First-principles data

formula & space group & case & experimental value & functional & mean atomic volume [Å3/atom] \\
\hline
Ca$_2$TaPt$_4$Si$_3$ & P$\bar{4}$m2 & - & - & SevenNet-0 (machine-learned potential) & 18.1 \\
Ta$_2$PtAl$_3$ & R$\bar{3}$m & - & - & r²SCAN+SOC & 15.4 \\
Hf$_2$TiNi$_4$Ge$_4$ & Immm & +0.8% [010] uniaxial strain & - & MACE-MPA-0 (machine-learned potential) & 14.7 \\
delta-AuSn & - & (0001) biaxial strain, ε = +1% & unstrained AuSn (P63/mmc): volume 22.35 Å³/atom (diffraction) & PBEsol & 22.8 \\
Ti3Ag2 & I4/mmm & - & - & optB86b-vdW & 16.7 \\
FeNiAs & P$\bar{6}$2m & magnetic configuration: parallel & - & optB86b-vdW & 12.2 \\
Sc$_3$HfAg$_4$ & P4/mmm & - & - & vdW-DF & 20.7 \\
tetragonal CaTiO$_3$ & I4/mcm & - & volume 11.76 Å³/atom (298 K, diffraction) & PBEsol & 11.1 \\